Calculated properties

ordered VGe0.5Sn0.5 (P3m1) by PBE → volume per atom 19.8 Å³/atom
Ba2YNbO6 (Fm-3m) by PW91 → volume per atom 15.4 Å³/atom [observed: volume 14.99 Å³/atom (diffraction)]
HfZr2NbN4 (Cmmm), +2.25% isotropic strain within the (001) plane by PET-OMAD-S (machine-learned potential) → E(ε) − E(0) 16.41 meV/atom, direction-averaged in-plane stress σ_ip (positive for tension) 9.869 GPa
ordered Zr0.5Ti0.5O2 (P2/c), +1% isotropic strain within the (010) plane by PBEsol → maximum distance from Zr to its first-shell neighbors 2.116 Å, ε_⊥ (normal to the (010) plane) -1.199 %
InGa5N6 (Cm), -1.5% isotropic strain within the (001) plane by LDA → volume per atom 11.6 Å³/atom
HfWSi2 (Pmmm), at 3 GPa by r2SCAN → theoretical band-gap energy 0.00 eV
SnWO5 (Pm), +0.75% isotropic strain within the (001) plane by PBEsol → volume per atom 13.8 Å³/atom
Ba3RhMn2O9 (R3m) by rSCAN (remark: doubtful: it includes the strain energy of another functional's geometry) → ΔH_f -2.36 eV atom⁻¹